DFT results

Q: What does DFT (PBEsol) give for AgAu4Ti (No. 12) (on the lattice of HfAu4Ag)?
A: The mean NN distance is 2.829 Å and the average of the 10 shortest interatomic distances from the Ti site is 2.855 Å.

Q: What does HSE06 hybrid DFT give for GaAlIn2N3As (No. 8)?
A: The average DOS within approximately ±0.2 eV of the Fermi level is 0.090 states/eV per atom.

Q: What does DFT (PBEsol) give for AgPd5Te (No. 123)?
A: The G_Hill is 45.41 GPa, the polycrystalline Young's modulus (Hill) is 124.2 GPa, the C11 is 190.7 GPa, the C12 is 133.7 GPa, the C13 is 142.6 GPa and the C33 is 193.1 GPa.

Q: What does r²SCAN+SOC give for InAl2RhMg2 (No. 12)?
A: The enthalpy of formation is -0.3 eV atom⁻¹.

Task: estimate the r²SCAN+D3(BJ)-ATM result for VZnO3 (No. 63).
Answer: calculated energy gap 1.7 eV

Q: What does TM give for L10 PtCo (No. 123) (+2% uniaxial strain along [001])?
A: The magnetization M is 1.1 μB/atom.
In experiments on unstrained PtCo (P4/mmm), the net moment is 1.2 μB/atom.

Task: estimate the DFT (PBEsol) result for NiSrSO6 (No. 149) (remark: without LO-TO splitting).
Answer: highest-frequency Γ mode without LO–TO splitting 756 cm⁻¹

Task: estimate the r²SCAN+D3(BJ) result for Al2Cd2Se5 (No. 164).
Answer: minimum optical phonon frequency ω_min at the Γ point (imaginary modes negative) 34.88 cm⁻¹

Q: What does rVV10 give for 1T-NbTe2 (P-3m1)?
A: The average volume per atom is 28 Å^3/atom.
Experiment gives NbTe2 (C2/m) a volume of 26.20 Å³/atom (diffraction).

Q: What does MACE-MPA-0 (machine-learned potential) give for Ca2DyO3 (P-3m1) (remark: without LO-TO splitting)?
A: The highest-frequency Γ mode without LO–TO splitting is 362 cm⁻¹.

Task: estimate the DFT (PBEsol) result for Zn5Sr (No. 216).
Answer: minimum optical phonon frequency ω_min at the Γ point (imaginary modes negative) 59.74 cm⁻¹

Q: What does HISS give for PtSTe (No. 216)?
A: The average volume per atom is 25 Å^3/atom.

Task: estimate the HSE06 hybrid DFT result for SnHgSe (No. 67) (at 6 GPa).
Answer: average DOS within approximately ±0.2 eV of the Fermi level 0.122 states/eV per atom

Task: estimate the HSE06 hybrid DFT result for NiCoIr2 (No. 12) (+0.75% uniaxial strain along [100]).
Answer: average volume per atom 13 Å^3/atom

Task: estimate the DFT-LDA result for θ-Al2Cu (I4/mcm).
Answer: average volume per atom 14 Å^3/atom
As measured, it has a volume of 14.96 Å³/atom (diffraction).

Q: What does r2SCAN meta-GGA give for face-centered tetragonal In (+1.5% biaxial strain in the (100) plane) (remark: doubtful)?
A: The strain-induced change in total energy is 3.149 meV per atom.

Q: What does PET-MAD-S 1.6 (machine-learned potential) give for PbCd4SeTe4 (I4/mmm)?
A: The enthalpy of formation is -0.5 eV atom⁻¹.

Q: What does HSE06 hybrid DFT give for Al5Ir3 (No. 10)?
A: The average DOS within approximately ±0.2 eV of the Fermi level is 0.199 states/eV per atom, the G_Hill is 55.84 GPa, the polycrystalline Young's modulus (Hill) is 147.7 GPa, the ν_VRH is 0.323, the isotropic aggregate V_P is 4.763 km s⁻¹ and the transverse sound velocity v_t of the polycrystalline aggregate is 2.438 km s⁻¹.

Task: estimate the HISS result for V2RhC (R-3m).
Answer: average DOS within approximately ±0.2 eV of the Fermi level 0.539 states/eV per atom and ⟨v_F⟩ 4.244 10⁵ m/s

Q: What does MS2 give for Pt2Ta (No. 139)?
A: The average DOS within approximately ±0.2 eV of the Fermi level is 0.406 states/eV per atom and the ⟨v_F⟩ is 5.101 10⁵ m/s.

Task: estimate the r2SCAN meta-GGA result for Sr5SSe4 (I4/mmm) (at 1 GPa) (remark: without LO-TO splitting).
Answer: highest-frequency Γ mode without LO–TO splitting 239 cm⁻¹

Task: estimate the r2SCAN meta-GGA result for TaRh4Al5 (P4/mmm).
Answer: mass density 8.709 g/cm^3, mean NN distance 2.597 Å, cell parameter a 2.953 Å, lattice parameter c 15.91 Å and average of the 8 shortest interatomic distances from the Rh site 2.571 Å

Task: estimate the HISS result for paramontroseite VO2 (Pnma) (-1% biaxial strain in the (001) plane).
Answer: average volume per atom 11 Å^3/atom
In the lab, unstrained VO2 (Pnma) shows a volume of 11.21 Å³/atom (diffraction).

Task: estimate the HSE06 hybrid DFT result for MgTi2O4 (Fd-3m).
Answer: calculated energy gap 0.0 eV